First-principles data

formula	space group	system	method	remark	result	measured
Li2Ba2Cd3Sn3	Cm	-	PET-OMAD-S (machine-learned potential)	-	lowest optical phonon at the zone centre (negative if imaginary) 47.27 cm⁻¹	-
CsYCdSe$_{3}$	Cmcm	+3.6% shear, axes [010] and [001]	DFT (PBEsol)	-	mean electron effective mass 0.24 electron masses	-
YScO$_{3}$ (yttrium orthoscandate)	P3m1	-	DFT (PBE)	-	calculated band gap 3.58 eV	YScO3 (phase not stated): band gap 5.8 eV (film, co-sputtered on Ge)
ZnSnN$_{2}$ (zinc tin nitride)	R3m	+2.25% (11-20) biaxial strain	DFT (PBE)	-	volume 14.5 Å³ per atom	-
ordered Sn$_{0.5}$Ge$_{0.5}$	R-3m	ε = +2.25% along [11-20], all other strain components zero	DFT (PBE)	-	mean distance to the nearest neighbour 2.606 Å; shortest distance from Ge to its first shell of neighbours 2.510 Å; longest distance from Ge to its first shell of neighbours 2.717 Å	-
Mn3Co3Pt2	P-4m2	+1% uniaxial strain along [001]	DFT (PBEsol)	-	density of states within about 0.2 eV of the Fermi level 1.528 states/eV per atom; spin polarisation near the Fermi level -2.05 %; largest spin moment on one atom 3.214 μB	-
In$_{2}$GaN$_{2}$As	P3m1	-	PET-OMAD-S (machine-learned potential)	-	volume 17.6 Å³ per atom	-
SrPd2As2	I4/mmm	-	MACE-MPA-0 (machine-learned potential)	-	volume 20.3 Å³ per atom	-
PbSn$_{3}$O$_{4}$	-	2D sheet	r2SCAN meta-GGA	doubtful	electron affinity 1.81 eV	-
NbMnFe$_{4}$	P6$_{3}$mc	-	DFT (PBEsol)	-	formation energy -0.09 eV per atom	-
ScTlS$_{2}$	P6$_{3}$/mmc	+1% (10-10) biaxial strain	HSE06 hybrid DFT	-	calculated smallest direct gap 2.731 eV	-
filled skutterudite LaFe$_{4}$P$_{12}$	-	-	MS2	doubtful	density of states within about 0.4 eV of the Fermi level 0.272 states/eV per atom	-
AuAl	Pm-3m	-	DFT (PBE)	-	density 11.11 g/cm³; mean distance to the nearest neighbour 2.791 Å; lattice constant a 3.223 Å; shortest distance from Au to another atom 2.791 Å	AuAl (distorted MnP (B31) type, P21/m): density 11 g/cm³ (X-ray density, Guinier X-ray diffraction)
Cs$_{2}$SnI$_{6}$ (dicesium tin hexaiodide)	Fm-3m	ε = +2% along [111], all other strain components zero	DFT (PBE)	-	energy relative to the unstrained cell 0.673 meV/atom; uniaxial stress, positive in tension 0.226 GPa	-
rock-salt stannous selenide	Fm-3m	-	r2SCAN meta-GGA	-	shear modulus (Hill average) 31.78 GPa; Young's modulus (Hill average) 79.45 GPa; elastic constant C11 135.7 GPa; elastic constant C12 11.65 GPa; elastic constant C44 19.60 GPa; Poisson's ratio (Hill average) 0.250	SnSe (Pnma): shear modulus 9.7 GPa (ultrasonic pulse echo), Poisson's ratio 0.37 (ultrasonic pulse echo); SnSe (α, Pnma): Young's modulus 39 GPa
Ti$_{2}$PtNiSi$_{2}$	P2$_{1}$/m	+2.25% shear, axes [100] and [010]	AM05	-	calculated band gap 0.00 eV	-
K$_{2}$WO$_{4}$ (potassium orthotungstate)	C2/m	+1.6% biaxial strain in (001), no Poisson relaxation	DFT (PBEsol)	-	mean distance to the nearest neighbour 2.038 Å; shortest distance from O to its first shell of neighbours 1.786 Å; longest distance from O to its first shell of neighbours 1.787 Å	-
MnFePd3Ni3	Pmmm	at 4.5 GPa	CHGNet 0.3.0 (machine-learned potential)	-	volume 12.6 Å³ per atom	-
ordered Ba$_{0.5}$Ca$_{0.5}$Zr$_{0.5}$Ti$_{0.5}$O$_{3}$	F-43m	-	DFT (PBEsol)	-	density 5.231 g/cm³; mean distance to the nearest neighbour 2.147 Å; lattice constant a 8.061 Å; mean distance from the Ca site to its 12 nearest neighbours 2.851 Å	-
B2 RuAl	Pm-3m	-2.4% uniaxial strain along [110]	PET-MAD-S 1.6 (machine-learned potential)	-	lowest optical phonon at the zone centre (negative if imaginary) 307.3 cm⁻¹	-
WMoSeTe3	P3m1	-	rev-vdW-DF2	-	formation energy -0.24 eV per atom	-
ordered Ga$_{0.5}$In$_{0.5}$N	P-4m2	under 1.5 GPa pressure	r2SCAN0	-	calculated smallest direct gap 2.385 eV	Ga0.5In0.5N (alloy, wurtzite, P63mc): band gap 1.75 eV (film, 295 K, optical absorption)
Ga$_{2}$TiO$_{5}$	C2/c	uniaxial strain ∥ [010]: +0.8%	DFT (PBE)	doubtful	hole mass (harmonic mean over directions) 1.077 m_e	-
TaAs	P-6m2	+1.5% biaxial strain in the (0001) plane	DFT (PBE)	-	density of states within about 0.2 eV of the Fermi level 0.164 states/eV per atom; mean Fermi velocity 3.719 10⁵ m/s; energy relative to the unstrained cell 5.491 meV/atom; mean in-plane stress, positive in tension 3.351 GPa	-